First-principles data

Formula  Symmetry  Case  Functional  Remark  Result  lab value
tetragonal MgSc2Cu  P4/mmm  -  HSE06 hybrid DFT  -  average DOS within approximately ±0.2 eV of the Fermi level 0.452 states/eV per atom; avg. Fermi velocity vF 5.130 10⁵ m/s; Hill shear modulus 40.94 GPa; VRH Young's modulus 101.1 GPa; elastic constant C11 116.7 GPa; elastic constant C12 39.34 GPa  -
tetragonal LaHgPO  P4/nmm  -  MACE-MPA-0 (machine-learned potential)  -  K0 76 GPa  -
tetragonal GeSi3  P-4m2  +2.4% uniaxial strain along [100]  HSE06 hybrid DFT  -  computed minimum direct band gap 0.904 eV  -
rhombohedral InAl4Sb5  R3m  -  r2SCAN meta-GGA  -  ΔEf -0.25 eV per atom  -
tetragonal W5Mo  P4/mmm  -  r2SCAN meta-GGA  without LO-TO splitting  highest-frequency Γ mode without LO–TO splitting 251 cm⁻¹  -
tetragonal germanium(IV) oxide  -  -  PBE0  -  computed bandgap energy 4.41 eV  band gap 4.6 eV (rutile, single crystal, spectroscopic ellipsometry)
tetradymite (Bi2Te2S)  R-3m  -  r2SCAN+rVV10  doubtful: it includes the strain energy of another functional's geometry  ΔEf -0.36 eV per atom  -
L12 MnPt3  -  +2% biaxial strain in the (111) plane, other dimensions held  MACE-MPA-0 (machine-learned potential)  without LO-TO splitting  highest-frequency Γ mode without LO–TO splitting 173 cm⁻¹  -